How well do first-principles methods describe Ba2GeSe4 (P21/m)?

### Volume
| source | value | notes |
|---|---|---|
| PBE | 32.16 Å³/atom | calculated |
| PBEsol | 29.93 Å³/atom | calculated |
| LDA | 28.8 Å³/atom | calculated |
| PET-OMAD-S (machine-learned potential) | 30.1 Å³/atom | calculated |
| PET-OMat-S (machine-learned potential) | 32.61 Å³/atom | calculated |
| HSE06 | 31.62 Å³/atom | calculated |
| r2SCAN+rVV10 | 30.68 Å³/atom | calculated |
| r2SCAN | 31.58 Å³/atom | calculated |
| r2SCAN-L | 31.29 Å³/atom | calculated |
| the learned potential PET-MAD, at its own relaxed structure and not DFT's | 31.68 Å³/atom | calculated |
| lab | 30.72 Å³/atom | diffraction |